According to HSE, Li<sub>3</sub>BaCuSe<sub>3</sub> in Cmme has a calculated lowest direct bandgap of 1.93 eV.

At the r²SCAN+rVV10 level, Mn<sub>3</sub>Se<sub>2</sub>Br<sub>2</sub> in Imma shows a calculated band gap E<sub>g</sub> of 0.67 eV.

According to r²SCAN, Sc2HfFe6 in Imma has a highest magnetic moment on any atom of 2.51 μ_B, a μ<sub>0M</sub> of 0.92 T, a spin polarization ratio at the Fermi energy (absolute value) of 37 % and a magnetic energy difference ΔE = E<sub>other</sub> − E<sub>FM</sub> (lowest-energy other order) of 147 meV per magnetic atom.

At the GGA-PBE level, GdPt<sub>2</sub>Si<sub>2</sub> in P4/nmm shows a V/N of 17.6 Å³ per atom. Experiment gives GdPt2Si2 (P4/nmm) a volume of 17.17 Å³/atom (diffraction).

According to r²SCAN, Zr<sub>5</sub>TiO<sub>2</sub> in P222<sub>1</sub> has a crystallographic density D<sub>x</sub> of 6.46 g/cc, a formation energy with respect to competing phases of 39 meV atom⁻¹, a cohesive energy of the solid of 6.34 eV atom⁻¹ and an electronic DOS g(E<sub>F</sub>) of 0.72 per eV per atom.

According to r²SCAN+rVV10, RbLa<sub>3</sub>O<sub>4</sub>F<sub>2</sub> in P-3m1 has a crystallographic density D<sub>x</sub> of 5.72 g/cc, a formation energy with respect to competing phases of 51 meV atom⁻¹ and a cohesive energy of the solid of 6.32 eV atom⁻¹.

At the r²SCAN level, Lu<sub>2</sub>Fe<sub>3</sub>Co in R-3m shows a ΔH<sub>f</sub> of -0.16 eV atom⁻¹.

According to r²SCAN+rVV10, EuBeSi in P6<sub>3</sub>/mmc has a crystallographic density D<sub>x</sub> of 5.39 g/cc, a cohesive energy of the solid of 4.18 eV atom⁻¹ and an electronic DOS g(E<sub>F</sub>) of 0.852 per eV per atom.

According to HSE, rhombohedral perovskite CsGeCl<sub>3</sub> has a calculated lowest direct bandgap of 2.43 eV.

At the r²SCAN level, Ce<sub>3</sub>Ni<sub>2</sub>B<sub>2</sub>N<sub>3</sub> in I4/mmm (remark: the magnetic order is undecided) shows a highest magnetic moment on any atom of 0.51 μ_B, a μ<sub>0M</sub> of 0.18 T, a spin polarization ratio at the Fermi energy (absolute value) of 12 % and a magnetic energy difference ΔE = E<sub>other</sub> − E<sub>FM</sub> (lowest-energy other order) of 0.0 meV per magnetic atom.

According to r²SCAN, NaBaSb in P-62m has a magnetic moment per atom of 0.00 μB/atom.

According to r²SCAN+rVV10, rhombohedral perovskite CsGeI<sub>3</sub> has a calculated band gap E<sub>g</sub> of 0.83 eV. Experiment gives it a band gap of 1.63 eV.

According to HSE, Li<sub>3</sub>AsSe<sub>4</sub> in P-43m has a calculated band gap E<sub>g</sub> of 1.03 eV.

According to r²SCAN+rVV10, RaAgF<sub>6</sub> in P-1 has a highest magnetic moment on any atom of 0.39 μ_B, a μ<sub>0M</sub> of 0.00 T and a magnetic energy difference ΔE = E<sub>other</sub> − E<sub>FM</sub> (lowest-energy other order) of -2 meV per magnetic atom.

According to r²SCAN, Mn<sub>2</sub>FeNi in P4/mmm has a ΔH<sub>f</sub> of -0.06 eV atom⁻¹.

At the r²SCAN level, Ba2MgN2 in Ibam shows a ΔH<sub>f</sub> of -0.59 eV atom⁻¹.

At the GGA-PBEsol level, TlV<sub>5</sub>S<sub>8</sub> in C2/m shows a highest magnetic moment on any atom of 0.31 μ_B, a μ<sub>0M</sub> of 0.05 T, a spin polarization ratio at the Fermi energy (absolute value) of 18 % and a magnetic energy difference ΔE = E<sub>other</sub> − E<sub>FM</sub> (lowest-energy other order) of 7 meV per magnetic atom.

According to r²SCAN+U, BaGd<sub>2</sub>CoO<sub>5</sub> in Immm has a highest magnetic moment on any atom of 6.85 μ_B, a μ<sub>0M</sub> of 0.00 T and a magnetic energy difference ΔE = E<sub>other</sub> − E<sub>FM</sub> (lowest-energy other order) of -21 meV per magnetic atom.

According to r²SCAN+rVV10, K<sub>2</sub>Si<sub>5</sub>S<sub>11</sub> in P1 has a formation energy with respect to competing phases of 29 meV atom⁻¹.

At the HSEsol level, BaMg<sub>5</sub>Sb<sub>4</sub> in P-3m1 shows a calculated band gap E<sub>g</sub> of 0.77 eV.

According to r²SCAN, KBS<sub>2</sub> in C2/c has a crystallographic density D<sub>x</sub> of 2.13 g/cc, a formation energy with respect to competing phases of 64 meV atom⁻¹ and a cohesive energy of the solid of 4.19 eV atom⁻¹.

According to r²SCAN, CsRbSr<sub>2</sub>Br<sub>6</sub> in R32 has a crystallographic density D<sub>x</sub> of 3.56 g/cc, a formation energy with respect to competing phases of 20 meV atom⁻¹ and a cohesive energy of the solid of 3.56 eV atom⁻¹.

According to r²SCAN+rVV10, Ni(NH<sub>3</sub>)<sub>2</sub>I<sub>2</sub> in Imm2 has a V/N of 15.4 Å³ per atom.

According to r²SCAN, FeGe2S5 in Ccc2 has a crystallographic density D<sub>x</sub> of 2.22 g/cc, a formation energy with respect to competing phases of 72 meV atom⁻¹ and a cohesive energy of the solid of 3.77 eV atom⁻¹.